Crystal  Space group  Case  Functional  Remark  Index of refraction  Birefringence δ  experimental value
trirutile-type magnesium tantalate  -  -  PBEsol  of the electrons alone, at long wavelengths  2.27  0.100  refractive index = 2.18 (along c, direct focusing in a polarizing microscope)
barite-type lead sulfate  -  -  HSE06+D3  D3 may have made this false; of the electrons alone, at long wavelengths  1.83  0.0183  refractive index = 1.88 (anglesite, at 589 nm, single value), size of the birefringence = 0.017 (anglesite, at 589 nm, gamma minus alpha)
Bi2O2Se  I4/mmm  -  HSEsol  of the electrons alone, at long wavelengths  3.25  0.402  -
perovskite barium zirconium sulfide  -  -  PBE  of the electrons alone, at long wavelengths  3.08  0.0343  -
BiTeI  P3m1  -  PBE0  of the electrons alone, at long wavelengths  2.95  0.972  -
CsCl-type thallium chloride  -  at the r2SCAN+rVV10 geometry  r2SCAN with spin-orbit coupling, by independent particles and with the shift to HSE06's gap, at 589 nm  -  2.48  0.000  refractive index = 2.247 (at 589 nm)
rock salt rubidium bromide  -  -  r2SCAN+rVV10  of the electrons alone, at long wavelengths  1.57  0.000  refractive index = 1.53 (at 1550 nm)
orthorhombic yttrium orthoferrite  -  -  BLYP  of the electrons alone, at long wavelengths  3.44  0.201  size of the birefringence = 0.034 (single crystal, n_a - n_b, light along c, wavelengths 1100-1800 nm; later compensator data somewhat smaller, polarization rotation spectrum)